DFT results

ordered CsPbCl1.5Br1.5 (No. 8), (100) in-plane biaxial strain of +0.8% by DFT-PBEsol -> calculated band gap 1.65 eV; vs expt.: unstrained CsPbCl1.5Br1.5 (alloy, Pnma): band gap 2.6 eV (diffuse reflectance)
B6N5As (R32) by GFN1-xTB (tight binding) -> bulk modulus 135 GPa
O3-NaCoO2 (R-3m) by GW (G₀W₀@PBE) -> calculated smallest direct gap 1.796 eV
Si2VMo2N5 (No. 160), uniaxially strained by +1.5% along [0001] by DFT-PBEsol -> calculated band gap 0.00 eV
TlReS4 (I41/amd) by PBE0@PBE -> calculated smallest direct gap 2.528 eV
δ′-niobium(III) nitride (No. 194), (0001) in-plane biaxial strain of +3% by DFT-r2SCAN -> lowest optical phonon at the zone centre (negative if imaginary) 144.0 cm⁻¹
CrOCl, sheet, +1.6% biaxial strain in its plane by revPBE -> ionization energy 5.74 eV
chromium thiobromide (No. 59), uniaxially strained by +1.6% along [001] by B3LYP -> calculated band gap 2.12 eV; vs expt.: unstrained CrSBr (Pmmn): optical gap 1.37 eV (20 K, exciton resonance from polarised reflectance)
orthorhombic silicon(IV) selenide, (001) in-plane biaxial strain of +0.75% by rev-vdW-DF2 -> lowest optical phonon at the zone centre (negative if imaginary) 51.41 cm⁻¹
PtPdS4, 2D sheet, -3% equibiaxial in-plane strain by rev-vdW-DF2 -> calculated smallest direct gap 1.156 eV
ordered As2Se0.5S0.5 (No. 7), at p = 1 GPa by DFT-r2SCAN -> density of states within about 0.4 eV of the Fermi level 0.298 states/eV per atom
Pb2CeWS6 (P4/mmm) by DFT-PBE (remark: doubtful: it includes the strain energy of another functional's geometry) -> energy of formation -0.48 eV/atom